formula & symmetry & case & lab value & functional & remark & result \\
\hline
IrGe₃₂Si₃₁ & No. 215 & (310) facet & - & r2SCAN meta-GGA & - & surface energy per unit area 1.40 J/m^2 \\
Zr2Ge & I4/mcm & - & - & DFT-LDA & - & crystallographic density Dx 7.45 g/cm³; energy above the convex hull of competing phases -22 meV atom⁻¹; N(EF) 0.51 per eV per atom \\
AlGa₃O₆ & No. 2 & Mg interstitial & - & r2SCAN, against HSE06's band edges & - & position of the defect's donor level below E_CBM 0.62 eV; depth of the deepest CTL from the closest band edge 0.62 eV \\
SnCrO₂ & No. 166 & (011̄8) facet & - & r2SCAN meta-GGA & - & electron work function 3.49 eV \\
TmSm₃O₆ & No. 148 & (213̄4) facet & - & r2SCAN meta-GGA & about 0.3 eV less on a face of like energy; 4f levels left out & E_vac − E_CBM (semilocal DFT) 0.55 eV; semi-local DFT ionization potential (IP) 5.18 eV \\
cubic barium calcium tungstate & - & nonmagnetic calculation & - & r2SCAN meta-GGA & - & crystallographic density Dx 6.65 g/cm³; E_coh 6.19 eV per atom \\
Sm(CO3)(OH) & P212121 & - & - & r2SCAN meta-GGA & - & E_form -2.34 eV per atom \\
Mn₂Sr₂O₅ & No. 55 & - & - & r2SCAN+rVV10 & - & modulus of rigidity 88 GPa; tensile modulus 214 GPa \\
CaCdSn2As4 & I-4 & - & - & r2SCAN+rVV10 & - & magnetic moment 0.00 μB per atom \\
Mo₃WSe₈ & No. 187 & - & - & rev-vdW-DF2 & - & atomic volume 20.5 A^3/atom \\
Sc6ZnTe2 & P-62m & - & - & r2SCAN+rVV10 & - & elongation of the Wulff polyhedron 1.18; ECS flatness 1; area fraction of the dominant facet family in the Wulff shape 42 %; surface energy weighted by Wulff facet area fractions 1.22 J/m^2; E_f of a 5 nm nanoparticle -0.510 eV per atom; ECS sphericity 0.95 \\
CGT & No. 148 & - & net moment = 0.6 μB/atom (roughly, at 2 K, by SQUID magnetometry, on a single crystal) & r2SCAN meta-GGA & the magnetic order is undecided & magnetic moment 0.60 μB per atom \\
L10 GaTi & - & (101) facet, slab: large & - & r2SCAN meta-GGA & - & ΔE_S* (r2SCAN) -2.59 eV \\
LaPtAl4 & Cmcm & - & - & r2SCAN+rVV10 & - & modulus of rigidity 60 GPa; tensile modulus 148 GPa \\
Ag₅Pd₆Sb & No. 71 & - & - & r2SCAN meta-GGA & - & atomic volume 16.4 A^3/atom \\
Nb₂ThO₇ & No. 63 & - & - & r2SCAN meta-GGA & - & crystallographic density Dx 6.54 g/cm³; energy above the convex hull of competing phases 13 meV atom⁻¹; E_coh 7.15 eV per atom \\